Measurements on Al2Se3 (wurtzite, P63mc) find a band gap of 3.1 eV (298 K). PBE0 predicts that Al2Se3 [Imm2, no. 44] has a calculated band gap of 3.2 eV. DFT-HSE06 gives AlGe2O6Ta [R-3, no. 148] (R-3 atomic arrangement with 100% mixed pairs) a calculated band gap of 3.1 eV. optPBE-vdW gives CoGe2Ni2W [P4mm, no. 99] (remark: doubtful: it includes the strain energy of another functional's geometry) a formation energy of 0.1 eV/atom. DFT-r2SCAN gives GaIn3Mg12Zn2 [P-6, no. 174] (biaxially strained by +1% in the (10-10) plane) a volume of 21 Å³/atom. DFT-r2SCAN gives Mn4NbTi [F-43m, no. 216] (remark: doubtful) a magnetic moment of 0.9 μB/atom. HSEsol gives FeMg2O4 [Cmmm, no. 65] (two-up, one-down spin sequence) a magnetic moment of 0.1 μB/atom. HSEsol gives PbSb2Sr2 [Cmc2_1, no. 36] a calculated band gap of 0.6 eV. revTPSS gives BC3Ga4V8 [R3m, no. 160] a density of states within about 0.4 eV of the Fermi level of 0.517 states/eV per atom. DFT-r2SCAN predicts that chalcopyrite CdGeAs2 [I-42d] has a volume of 25 Å³/atom. rVV10 predicts that Cu2RhI6 [R-3] (remark: without LO-TO splitting) has a highest zone-center phonon of 189 cm-1. r2SCAN0 gives NbO8VY2 [I-4m2, no. 119] a calculated smallest direct gap of 6.091 eV. r2SCAN+rVV10 gives an atomically thin sheet of Mo2ReS8W (uniaxial Δa/a_0 = +2% at fixed transverse dimensions, with a the shortest lattice vector) a work function of 4.3 eV. DFT-PBEsol gives GeO4Si [C222_1, no. 20] (biaxially strained by +1.5% in the (010) plane) a lowest optical phonon at the zone centre (negative if imaginary) of 60.37 cm⁻¹, a mean electronic relative permittivity of 2.542 and a long-wavelength refractive index (mean over directions) of 1.594. HSE12 gives MnFeCo3PtNi2 [P2/m] (+3.6% biaxial strain in the (001) plane) a calculated band gap of 0.0 eV. DFT-HSE06 predicts that ScCu7O12 [Im-3] (remark: doubtful: it includes the strain energy of another functional's geometry) has a formation energy of -0.6 eV/atom. DFT-HSE06 gives Lu2OS2 [P2_1/c, no. 14] (P = 2.5 GPa) a calculated smallest direct gap of 3.862 eV. SevenNet-0 (machine-learned potential) gives Zr5Te4 [I4/m] (+1.6% biaxial strain in the (001) plane, other dimensions held) an energy relative to the unstrained cell of 4.579 meV/atom and a mean in-plane stress, positive in tension of 1.854 GPa. WC predicts that Mo3Pt2 [P6_3/mmc, no. 194] has a density of states within about 0.2 eV of the Fermi level of 1.289 states/eV per atom. DFT-HSE06 predicts that Cd2Pb2S5Sn [I4mm, no. 107] (+1% biaxial strain parallel to (110), zero out-of-plane strain) has a calculated smallest direct gap of 1.074 eV, an energy relative to the unstrained cell of 1.089 meV/atom and a mean in-plane stress, positive in tension of 0.882 GPa. DFT-HSE06 predicts that CaSeTeZn [R3m, no. 160] has a formation energy of -1.0 eV/atom. DFT-PBEsol gives Fe2Pd3 [Cmcm, no. 63] (parallel spins) a lattice constant a of 13.51 Å, a lattice constant b of 4.606 Å, a lattice constant c of 4.342 Å, a density of 10.60 g/cm³ and a mean distance to the nearest neighbour of 2.628 Å. DFT-HSE06 predicts that C2Mg [P4_2/mnm, no. 136] (+1.5% biaxial strain parallel to (110), zero out-of-plane strain) has a mean distance to the nearest neighbour of 1.555 Å, a shortest distance from C to its first shell of neighbours of 1.245 Å and a longest distance from C to its first shell of neighbours of 1.248 Å. In the lab, Mo2Zr (Fd-3m) shows a longitudinal speed of sound of 5.733 km/s (polycrystal, 99.3% dense, ultrasonic) and a transverse speed of sound of 2762 m/s (C15 Laves, polycrystal, 0.7% porosity, sample contains 5% Mo, pulse-echo ultrasound). EAM (force field) predicts that C15 Mo2Zr has a longitudinal speed of sound in a polycrystal of 6.329 km/s, a transverse speed of sound in a polycrystal of 3.218 km/s and an elastic Debye temperature of 409.1 K. DFT-r2SCAN predicts that LiS8 [Cm, no. 8] has a mean distance from the S site to its first shell of neighbours of 1.895 Å. As measured, Cl2Mn (scacchite, R-3m) has a density of 2.977 g/cm³ (298 K, specific gravity). rVV10 predicts that Cl2Mn [Cmc2_1, no. 36] has a density of 3.080 g/cm³, a mean distance to the nearest neighbour of 2.547 Å, a lattice constant a of 3.693 Å, a lattice constant b of 6.384 Å, a lattice constant c of 11.51 Å and a mean distance from the Mn site to its 4 nearest neighbours of 2.547 Å. Measurements on Se2Zr (P-3m1) find a band gap of 1.18 eV. HSE06+D3(BJ) predicts that Se2Zr [R3m, no. 160] has a calculated band gap of 0.2 eV. r2SCAN+D3(BJ) predicts that CO2 [Pa-3] has an electron effective mass of 0.70 m_e. DFT-r2SCAN predicts that BiNbO4 [C2/c, no. 15] (biaxially strained by -1.5% in the (010) plane) has an energy relative to the unstrained cell of 5.958 meV/atom and a mean in-plane stress, positive in tension of -4.643 GPa. DFT-PBEsol gives CaO3Zn2 [P3m1, no. 156] a lowest optical phonon at the zone centre (negative if imaginary) of 53.69 cm⁻¹. GW (G0W0 from r2SCAN) gives C2N4O4S3 [C2/c, no. 15] a calculated band gap of 4.0 eV. PET-MAD-S 1.6+D3(BJ) (machine-learned potential) gives C3Ga5N [P6_3mc, no. 186] a shear modulus (Hill average) of 100.8 GPa, a Young's modulus (Hill average) of 248.7 GPa, an elastic constant C11 of 324.7 GPa, an elastic constant C12 of 118.8 GPa, an elastic constant C13 of 65.30 GPa and an elastic constant C33 of 270.8 GPa. DFT-PBEsol predicts that Ca4N2HBr [R-3m] has an elastic constant C33 of 88.74 GPa, an elastic constant C44 of 32.62 GPa, a Poisson's ratio (Hill average) of 0.219, a longitudinal speed of sound in a polycrystal of 5.931 km/s, a transverse speed of sound in a polycrystal of 3.556 km/s and an elastic Debye temperature of 449.2 K.